DFT results

formula  symmetry  system  theory  result  measured
Al3CdLiP4  P-4m2  -  r2SCAN+rVV10  K_0 83 GPa  -
CoFeThSi2  I-4m2  -  r2SCAN  line resistivity at 8 nm linewidth and 300 K (square cross-section, r2SCAN) 17.2 uOhm cm  -
TaInO3  R3m  -  r2SCAN  enthalpy of formation -2.4 eV per atom  -
InAg3Mg2  P-3m1  -  r2SCAN  G 29 GPa; E-modulus 78 GPa  -
WHg2O4  C2/c  -  an independent-particle absorption spectrum (r2SCAN, shifted to HSE06's gap)  calculated energy of the absorption threshold above the fundamental gap 0.24 eV; 589 nm birefringence 0.637; RI at 589 nm 2.41  -
BiO2  P6/mmm  -  r2SCAN  magnetic moment per atom 0.0 Bohr magnetons per atom  -
ZnAg2SiO4  P2_1/c  -  HSE06  calculated E_g^dir 2.39 eV  -
CuBiOSe  P4/nmm  -  AMSET without the carriers' screening of phonons (r2SCAN's bands fitted to HSE06's, with spin-orbit coupling)  hole mobility at room temperature (AMSET) 19 cm²/Vs; maximum p-type power factor at room temperature from AMSET 13.4 μW/(cm K²); p-type Seebeck coefficient S (10¹⁹ cm⁻³, 300 K, AMSET) 402 μV/K; dimensionless figure of merit at room temperature, optimized over hole concentration, for an assumed phonon thermal conductivity 0.33; hole mobility μ_h at room temperature along the second-highest-mobility axis (AMSET) 24 cm²/Vs; polar optical phonon scattering rate of holes in the pure crystal at room temperature 120.4 per ps  hole mobility 22 cm²/(V s) (polycrystal, 1e+18 carriers per cm³, 298 K, undoped, p-type)
Sc3B4S  P-6m2  -  r2SCAN  density 3.70 g/cm3; energy above the convex hull of competing phases 65 meV atom⁻¹; cohesive energy (E_coh) 6.12 eV per atom; total DOS at the Fermi energy 0.35 per eV per atom  -
WTa7  Pm-3  -  revTPSS  magnetic moment per atom 0.0 Bohr magnetons per atom  -
LiC5  C2/m  -  r2SCAN  cell volume per atom 8 Å^3/atom  -
MgTe2  Pnnm  temperature: 300  r2SCAN  phonon thermal conductivity κ_ph in the direction where it is highest, from the Boltzmann equation with r2SCAN at room temperature 5.02 W/(m·K); lattice contribution to the thermal conductivity at room temperature (directional average, single isotope per element, r2SCAN + BTE) 3.60 W/(m·K); r2SCAN BTE 4ph share of heat-carrying phonon scattering at room temperature 16.1 %; Λ_50 at room temperature (phonon BTE, r2SCAN) 20.6 nm; a-axis lattice thermal conductivity at room temperature (r2SCAN, phonon BTE) 2.90 W/(m·K); b-axis lattice thermal conductivity at room temperature from the Boltzmann transport equation with r2SCAN 2.60 W/(m·K)  -
AuPd2Ba2  Cmce  -  PBEsol  density 8.98 g/cm3; energy above the convex hull of competing phases 40 meV atom⁻¹; total DOS at the Fermi energy 0.69 per eV per atom  -
Ta5TmB12  Pmmm  -  r2SCAN  density 11.81 g/cm3; total DOS at the Fermi energy 0.215 per eV per atom  -
chalcopyrite Ga0.5Al0.5As  -  -  r2SCAN  G 46 GPa; E-modulus 115 GPa  -
Pd4Ag3Zn  P4/mmm  spin-orbit: if heavy  r2SCAN  phonon-limited resistivity at room temperature along the most conductive direction (r2SCAN, with any spin-orbit correction) 2.40 uOhm cm; ratio of worst-direction to best-direction resistivity in r2SCAN, after any SOC correction 1.08; r2SCAN Ziman electron-phonon resistivity at 77 K, SOC-corrected where applicable 0.44 uOhm cm; phonon-limited TCR at room temperature (r2SCAN, including any SOC correction) 0.353 % per K; Drude scattering time τ at room temperature 46.5 fs; unscreened plasma frequency ω_p from the r²SCAN functional 6.54 eV  -
Pb3CaS4  Pm-3m  -  r2SCAN  K_0 59 GPa  -
V3Nb6O11  C2/m  -  r2SCAN+U  enthalpy of formation -2.4 eV per atom  -
Mo2VNaSe6  P6_3/mcm  temperature: 300  r2SCAN  phonon thermal conductivity κ_ph in the direction where it is highest, from the Boltzmann equation with r2SCAN at room temperature 9.60 W/(m·K); lattice contribution to the thermal conductivity at room temperature (directional average, single isotope per element, r2SCAN + BTE) 6.69 W/(m·K); r2SCAN BTE 4ph share of heat-carrying phonon scattering at room temperature 11.6 %; Λ_50 at room temperature (phonon BTE, r2SCAN) 44.4 nm; a-axis lattice thermal conductivity at room temperature (r2SCAN, phonon BTE) 9.60 W/(m·K); b-axis lattice thermal conductivity at room temperature from the Boltzmann transport equation with r2SCAN 9.60 W/(m·K)  -
MgTe  F-43m  temperature: 300  Boltzmann equation in r2SCAN+rVV10  r²SCAN+rVV10 κ_l,avg at room temperature 15.3 W/(m·K); lattice thermal conductivity along the least conductive direction at room temperature (BTE, r2SCAN) 15.29 W/(m·K); lattice thermal conductivity anisotropy ratio κ_max/κ_min at room temperature (BTE, r2SCAN) 1.00; average phonon linewidth-to-frequency ratio at room temperature from the Boltzmann transport equation with r2SCAN 0.83 %; off-diagonal share of the lattice thermal conductivity at room temperature from r2SCAN Boltzmann transport 0.72 %  -
HgAg2SiTe4  I-4  temperature: 300, bands: hse06, carriers: electrons, doping: 19  strained cells' stresses (r2SCAN)  input longitudinal modulus for the AMSET calculation 63 GPa  -
SnInBiGeTe6  P-3  -  r2SCAN+rVV10  density 6.30 g/cm3; energy above the convex hull of competing phases 26 meV atom⁻¹; cohesive energy (E_coh) 3.01 eV per atom  -
ordered ScTa0.25Nb0.75O4  Pmm2  -  PBEsol  density 5.26 g/cm3; energy above the convex hull of competing phases 32 meV atom⁻¹  -
ZnMgSrN2  P-3m1  -  r2SCAN  magnetic moment per atom 0.0 Bohr magnetons per atom  -
BaSe2  P6_3/mmc  -  optB86b-vdW  enthalpy of formation -1.2 eV per atom  -
CaMgPd2  Fm-3m  -  r2SCAN  cell volume per atom 19 Å^3/atom  -
WScB4  Pbam  -  r2SCAN  calculated bandgap energy 0.1 eV  -
ordered Cd0.75Zn0.25S  I-42m  -  G₀W₀@r2SCAN (with r2SCAN's spin-orbit coupling added)  smallest direct bandgap in single-shot GW (G₀W₀) with spin–orbit effects 2.55 eV; smallest vertical gap minus band gap by single-shot GW including spin-orbit effects 0.00 eV  -
YSi3O  P-3m1  -  r2SCAN  G 69 GPa; E-modulus 170 GPa  -
Ru2TiSc(103) surface  P4/mmm  -  PBEsol  specific surface energy 2.6 J/m^2  -
CsSnBi  Pnma  -  r2SCAN  density 5.29 g/cm3; energy above the convex hull of competing phases 8 meV atom⁻¹; cohesive energy (E_coh) 2.44 eV per atom  -
PdS  P42/mmc  -  r2SCAN+rVV10  cell volume per atom 19 Å^3/atom  PdS (P42/m): volume 17.07 Å³/atom (diffraction)